First-principles data

| Formula | Symmetry | Theory | Result | lab value |
|---|---|---|---|---|
| monoclinic Li3CeU2S6 | C2/m, monoclinic | hybrid DFT (HSE06) | calculated E_gap 0.3 eV | - |
| hexagonal BaVSe3 | - | DFT (r2SCAN) | atomic volume 25 A^3/atom | volume = 24.87 Å³/atom (diffraction) |